Calculated properties

Task: estimate the PET-OMat-S (machine-learned potential) result for Ni2RuCoZr2Si4 (space group C222, orthorhombic).
Answer: lowest ω_opt(Γ) (< 0 if imaginary) 108.8 1/cm

As measured, unstrained ZnTe (zinc blende, F-43m) has a highest zone-centre phonon of 177 cm⁻¹ (single crystal, 300 K, off-resonance Raman).
Q: What does DFT (PBEsol) give for wurtzite ZnTe (+3% biaxial strain in the (0001) plane) (remark: without LO-TO splitting)?
A: The highest Γ-point phonon frequency is 176 1/cm.

Q: What does PET-MAD-S 1.6+D3(BJ) (machine-learned potential) give for BeZnSeTe (space group Pmm2) (+3.6% biaxial strain in the (100) plane)?
A: The strain energy is 10.25 meV atom⁻¹ and the mean in-plane stress σ∥ (positive = tensile) is 1.870 GPa.

Task: estimate the r2SCAN meta-GGA result for KBiTe2 (space group R-3m) (-0.8% biaxial strain in the (0001) plane).
Answer: atomic volume 36.9 A^3/atom

Q: What does DFT (PBEsol) give for CoMnS2 (space group R-3m, rhombohedral)?
A: The total magnetic moment per atom is 1.10 Bohr magnetons per atom.

Task: estimate the PET-MAD-S 1.6 (machine-learned potential) result for ZnSrBaAs2 (space group P3m1, trigonal).
Answer: formation energy per atom -0.99 eV per atom

Q: What does GLLB-SC give for AlGa5P6 (space group P3m1, trigonal) (remark: doubtful)?
A: The conduction-band effective mass is 0.19 m₀.

Task: estimate the HSE06@PBE result for Mg3HgS2Se2 (space group P3m1, trigonal) (-2% biaxial strain in the (11-20) plane).
Answer: calculated Eg^dir 2.064 eV

Task: estimate the DFT (PBE) result for VKTl2F6 (space group Fm-3m, cubic).
Answer: N(E) within ~0.2 eV of EF 0.747 states/eV per atom, spin polarization near EF 100 % and max. atomic spin moment ms 2.049 Bohr magnetons

Q: What does MACE-MPA-0 (machine-learned potential) give for Ge5C (space group I-4m2, tetragonal)?
A: The formation energy per atom is 0.34 eV per atom.

Task: estimate the PET-OMat-S (machine-learned potential) result for Ni7CoSiGe7 (space group Cm, monoclinic) (+0.75% biaxial strain in the (100) plane).
Answer: atomic volume 13.5 A^3/atom

Q: What does DFT (PBEsol) give for Pb3C2Ge (space group P3m1)?
A: The N(E) within ~0.4 eV of EF is 0.353 states/eV per atom.